DFT results

Formula & Space group & System & Functional & V/N [Å³ per atom] & lab value \\
\hline
hexagonal NbRh & P63/mmc, hexagonal & - & DFT (PBEsol) & 17 & NbRh (P4/mmm): volume 15.38 Å³/atom (diffraction) \\
rhombohedral boron subphosphide & R-3m, rhombohedral & - & WC & 9 & - \\
hexagonal ordered Si0.5Sn0.5 & P-6m2, hexagonal & biaxial ε∥ = -0.8%, (0001) plane & TPSS & 27 & - \\
gallium antimonide & - & biaxial ε∥ = -1%, (001) plane & DFT (PBEsol) & 28 & - \\
tetragonal ordered InP0.5As0.5 & P-4m2, tetragonal & - & PET-OMAD-S (machine-learned potential) & 27 & - \\
tetragonal YScGa2N4 & P4mm, tetragonal & - & DFT (PBEsol) & 11 & - \\
cubic Zn2Pb & Fm-3m, cubic & - & PET-OMAD-S (machine-learned potential) & 23 & - \\
fcc lithium metal & - & - & DFT (r2SCAN) & 21 & volume 21.35 Å³/atom (diffraction) \\
beta-lithium nitride & - & - & DFT (PBE) & 9 & Li3N (P6/mmm): volume 11.36 Å³/atom (diffraction) \\
cubic K2NaRhF6 & Fm-3m, cubic & - & vdW-DF-cx & 15 & volume 14.62 Å³/atom (diffraction) \\
cubic BiIn2 & Fm-3m, cubic & - & MS2 & 33 & - \\
rock-salt strontium sulfide & - & P = 6 GPa & CHGNet 0.3.0 (machine-learned potential) & 25 & SrS (Fm-3m) at ambient pressure: volume 27.14 Å³/atom (diffraction) \\
B1 hafnium carbide & - & - & DFT (PBE) & 13 & - \\
tetragonal InGa2PSb2 & I-4m2, tetragonal & - & PET-OMat-S (machine-learned potential) & 29 & - \\
B1 sodium bromide & - & - & DFT (PBEsol) & 26 & volume 26.64 Å³/atom (diffraction) \\
titanium nitride & - & +0.8% uniaxial deformation along [111] & PET-OMAD-S (machine-learned potential) & 9 & unstrained TiN (Fm-3m): volume 9.51 Å³/atom (diffraction) \\
orthorhombic ordered Si0.5Ge0.5 & Imm2, orthorhombic & - & DFT (PBE) & 23 & - \\
cubic ordered Ba0.75Sr0.25Cl2 & Pm-3m, cubic & - & DFT (PBE) & 33 & - \\
δ-AuSn & P63/mmc & at 2 GPa & MACE-MPA-0 (machine-learned potential) & 23 & AuSn (P63/mmc) at ambient pressure: volume 22.35 Å³/atom (diffraction) \\
tetragonal Al2BP3 & I-4m2, tetragonal & - & DFT (r2SCAN) & 17 & - \\
hexagonal titanium monosulfide & P-6m2, hexagonal & - & DFT (PBE) & 15 & TiS (R-3m): volume 14.86 Å³/atom (diffraction) \\
tetragonal AlBP2 & P-4m2, tetragonal & biaxial ε∥ = -0.75%, (110) plane & DFT (PBE) & 16 & - \\
rock-salt tin arsenide & - & - & DFT (PBE) & 25 & - \\
La2PTe & P4/mmm & - & DFT-LDA & 29 & - \\